Computed values

When Ba2NiWO6 (Fm-3m) is measured, the ordered moment is 2.3 μB (perovskite, for Ni, neutron diffraction). double perovskite Ba₂NiWO₆ was studied in RPBE, where its Ni spin moment equals 1.58 μB. BaYb2CuO5 (Pnma) was studied in PBEsol, where its elastic stiffness coefficient c33 equals 171 GPa, its elastic stiffness coefficient c44 equals 58.2 GPa and its elastic stiffness coefficient c66 equals 49.5 GPa. Experimentally, YCrO4 (I41/amd) has a = 7.089, c = 6.281 Å (zircon, 300 K, powder XRD). Within revPBE, zircon-type YCrO₄ is found to have a unit-cell parameter a of 7.234 angstrom and a length of lattice vector c of 6.305 angstrom. K2B4O7 (P-1) was studied in BLYP, where its unit-cell parameter a equals 6.612 angstrom, its b-axis length equals 9.911 angstrom, its length of lattice vector c equals 10.617 angstrom, its α equals 89.01 degrees, its β angle equals 77.47 degrees and its lattice angle γ equals 79.13 degrees. Experiment gives PbVO3Cl (Pnma) a = 10.03, b = 5.273, c = 7.173 Å (295 K, powder X-ray diffraction, on the paper's own axes). PbVO3Cl (Pnma) was studied in PBE, where its unit-cell parameter a equals 10.607 angstrom, its b-axis length equals 5.329 angstrom and its length of lattice vector c equals 7.413 angstrom. Within vdW-DF3-opt2, orthorhombic Dy4 Ga1 S9 Sb1 (Aea2) is found to have a formation enthalpy of -1.7 eV atom⁻¹. rhombohedral Bi1 Sb1 Se2 Te1 (R3m) was studied in BLYP (remark: it relaxed far from the starting structure), where its formation enthalpy equals -0.3 eV atom⁻¹. Within r2SCAN+rVV10, Cr2GaC (P63/mmc) is found to have an elastic stiffness coefficient c33 of 291 GPa, an elastic stiffness coefficient c44 of 105 GPa and an elastic stiffness coefficient c66 of 85.4 GPa.